Simulation summary

Crystal; Symmetry; System; Functional; Remark; Volume [Å³ per atom]; expt.
C4PbSi4Sn; No. 156; (0001)-plane biaxial strain: +2.4%; rev-vdW-DF2; -; 15.6; -
α-Zr; P63/mmc; -3.6% biaxial strain in the (0001) plane; PET-MAD-S 1.6 (machine-learned potential); -; 22.5; unstrained Zr (P63/mmc): volume 23.28 Å³/atom (diffraction)
BiVO4; P-4m2; at 20 GPa; rev-vdW-DF2; doubtful; 10.1; BiVO4 (Pbcn) at ambient pressure: volume 13.46 Å³/atom (diffraction)
NbP2; No. 12; -; PBE; -; 16.2; -